DFT results

rhombohedral AsHg$_2$I [R3m], -0.8% biaxial strain in the (0001) plane by PET-MAD-S 1.6 (machine-learned potential) → strain energy per atom 1.165 meV/atom, mean in-plane normal stress in the tension-positive convention -0.671 GPa
Sn [Fm-3m] by PET-MAD-S 1.6 (machine-learned potential) → ΔE vs. the cubic diamond phase 240.7 meV/atom
orthorhombic Hf$_3$O$_8$Sn [Pmm2] by DFT-LDA → hole effective mass (harmonic mean over directions) 1.374 m_e
Fe2PtCo [Pmm2] by EAM (force field) → G$_H$ 42.04 GPa, polycrystalline Young's modulus (Hill) 116.6 GPa, Poisson's ratio (Voigt–Reuss–Hill average) 0.387, longitudinal wave speed c$_L$ in a polycrystal 4.225 km s⁻¹, aggregate shear-wave velocity V$_S$ 1.814 km s⁻¹, θ$_D$ from the mean sound velocity 267.4 K
rhombohedral elemental antimony [R-3m] by GGA-PBEsol → volume 29.9 A^3/atom [experimental value: volume = 30.20 Å³/atom (diffraction)]
HfZrNb2S8 [C2/m] by PET-OMAD-S (machine-learned potential) (remark: without LO-TO splitting) → highest optical phonon frequency at Γ 355 cm⁻¹
orthorhombic AuClTe$_2$ [Cmcm], at 1.5 GPa by GGA-PBE → longest Te–neighbour distance in the first coordination sphere 2.806 angstrom, (V − V$_0$)/V$_0$ -4.693 %
Ta3NbCr2N6 [Pm], spins alternating (001) planes by GGA-PBE → total magnetic moment per atom 0.01 μ_B/atom